DFT results

formula; symmetry; case; method; remark; result; measured
orthorhombic Rh3GdSi2; Imma; -; DFT-PBE; -; enthalpy of formation -1.06 eV per atom; -
tetragonal ThBC; I41/amd; -; DFT-r2SCAN; -; "calculated density 9.57 g/cm^3; energy above the convex hull of competing phases 51 meV/atom; cohesive energy 7.11 eV per atom; total density of states (TDOS) at E_F 0.45 per eV per atom"; ThBC (P4122): density = 9.47 g/cm³ (from unit cell)
rhombohedral UBiBa2O6; R-3; -; DFT-HSE06; -; calculated minimum direct band gap 3.75 eV; -
perovskite NiKF3; -; -; r2SCAN+U; -; "largest atom-resolved magnetic moment 1.74 Bohr magnetons; volume magnetization μ_0M 0.00 T; lowest energy among non-FM spin configurations, referenced to FM -72 meV per magnetic atom"; ordered moment = 2.2 μB (cubic, for Ni, 4.2 K)
tetragonal PdK2Cl4; P4/mmm; -; DFT-r2SCAN; -; average volume per atom 29.2 Å³/atom; volume = 28.77 Å³/atom (diffraction)
orthorhombic AuTb2Ge6; Amm2; -; DFT-r2SCAN; 4f levels left out; calculated bandgap energy 0.00 eV; -
tetragonal Mn2KHS2; P4/mmm; -; DFT-r2SCAN; -; "largest atom-resolved magnetic moment 3.64 Bohr magnetons; volume magnetization μ_0M 0.00 T; lowest energy among non-FM spin configurations, referenced to FM -373 meV per magnetic atom"; -
BiMnSe2Br; C2/m; -; r2SCAN+rVV10; -; "largest atom-resolved magnetic moment 4.42 Bohr magnetons; volume magnetization μ_0M 0.00 T; lowest energy among non-FM spin configurations, referenced to FM -26 meV per magnetic atom"; -
hexagonal GaBaGe; P63/mmc; -; DFT-r2SCAN; -; average volume per atom 27.9 Å³/atom; -
triclinic Li3VO4·8H2O; P1; -; evGW0 from r2SCAN; -; evGW0 direct band gap 7.79 eV; -
tetragonal LaOCl; P4/nmm; -; DFT-HSE06; -; calculated bandgap energy 5.65 eV; -
orthorhombic BeLi2O2; Iba2; compare: structure; LDA against the same structure; -; total energy in the local density approximation minus that of the lower structure in the attempt's report 41 meV/atom; -
tetragonal VRbO2; I-42d; -; r2SCAN+U+rVV10; -; "largest atom-resolved magnetic moment 1.47 Bohr magnetons; volume magnetization μ_0M 0.35 T; lowest energy among non-FM spin configurations, referenced to FM 9 meV per magnetic atom"; -
cubic Mn7YO12; Im-3; -; r2SCAN+U; -; net spin moment 1.40 μB per atom; -
InCrBr3; P21/c; -; r2SCAN+rVV10; -; "largest atom-resolved magnetic moment 3.51 Bohr magnetons; volume magnetization μ_0M 0.00 T; lowest energy among non-FM spin configurations, referenced to FM -4 meV per magnetic atom"; -
tetragonal Fe2CsAs2; I4/mmm; -; DFT-PBE; -; net spin moment 0.00 μB per atom; -
ZrBeC; P63/mmc; -; DFT-r2SCAN; -; enthalpy of formation -0.64 eV per atom; -
delafossite AgLuO2; R-3m; -; DFT-PBE; -; enthalpy of formation -2.24 eV per atom; -
tetragonal BiCaCs; P4/nmm; -; HSEsol; -; average volume per atom 44.0 Å³/atom; -
hexagonal Fe3Nb2Si; P63/mmc; double counting: fixed, kelvin: 600; PBEsol+DMFT at 600 K with a fixed double counting, paramagnetic; -; "DMFT spectral gap in the paramagnetic state 0.0 eV; mass enhancement m*/m from DFT+DMFT 2.3; γ_DMFT per f.u. 65.4 mJ/(mol K²); largest screened local moment along one axis from paramagnetic DMFT 1.0 Bohr magnetons; maximum root-mean-square z component of the instantaneous local moment in DMFT 1.99 Bohr magnetons"; -
cubic Laves phase Al2Ce; -; -; DFT-PBE; -; average volume per atom 21.0 Å³/atom; volume = 21.74 Å³/atom (diffraction)
monoclinic Os5CeB3; Pm; -; DFT-r2SCAN; -; calculated bandgap energy 0.00 eV; -
tetragonal SrF2; P4/nmm; -; PBE0; -; net spin moment 0.00 μB per atom; -
monoclinic Sc2BaO4; C2/c; -; DFT-r2SCAN; -; calculated bandgap energy 4.43 eV; -